First-principles data

We ran DFT-LDA on TiMnIrGe in #216 and found that its volume is 13 Å³/atom.

We ran r²SCAN on CoPt2Cu3 in #47 and found that its volume is 13 Å³/atom.

When triclinic rubrene (C42H28) in #2 is calculated with r2SCAN+D3(BJ) (remark: doubtful: the cell isn't fully relaxed), the volume is 9 Å³/atom. In the lab, it shows a volume of 9.76 Å³/atom (173 K, diffraction).

When ZrPt5Co2 in I4/mmm is calculated with r²SCAN, the volume is 15 Å³/atom.

When AlB2-type NbB2 in #191 is calculated with HSE, the volume is 9 Å³/atom.

When Np in Im-3m is calculated with LAK, the volume is 18 Å³/atom. As measured, Np (Pnma) has a volume of 19.22 Å³/atom (diffraction).

We ran r²SCAN on Ni9AuBi2 in #123 and found that its volume is 13 Å³/atom.

We ran GGA-PBEsol on TlVF8 in Amm2 and found that its volume is 14 Å³/atom.

When CaYPd4Si2P2 in #99 (+3% uniaxial deformation along [110]) is calculated with DFT-LDA, the volume is 16 Å³/atom.

When Sr2Ni2SnSi3 in #8 is calculated with MACE-MPA-0 (machine-learned potential), the volume is 20 Å³/atom.

When ZrSe3 in #63 (under 4 GPa pressure) is calculated with GFN1-xTB (tight binding), the volume is 20 Å³/atom. When ZrSe3 (P21/m) at ambient pressure is measured, the volume is 23.89 Å³/atom (diffraction).

When C2HCl5 in Pnma is calculated with r2SCAN+D3(BJ), the volume is 21 Å³/atom.

When NaHoO2 in #12 (P2/m site ordering, fraction of unlike pairs = 50%) is calculated with r²SCAN, the volume is 14 Å³/atom.

We ran r2SCAN+D3(BJ) on RuS2 in P-3m1 and found that its volume is 17 Å³/atom. Experimentally, RuS2 (Pa-3) has a volume of 14.72 Å³/atom (diffraction).

When Sn4SiCGe4 in #1 ((001)-plane biaxial strain: -0.5%) is calculated with optPBE-vdW, the volume is 25 Å³/atom.

We ran PET-OMat-S (machine-learned potential) on Mn2Ga2AlIn in Pmm2 (Pmm2 order with 0% unlike pairs) and found that its volume is 17 Å³/atom.